Benchmark for CH6N6O5 (P-1)

Volume
- calculated, r2SCAN+rVV10: 8.46 Å³/atom
- lab: 9.10 Å³/atom (293 K, diffraction)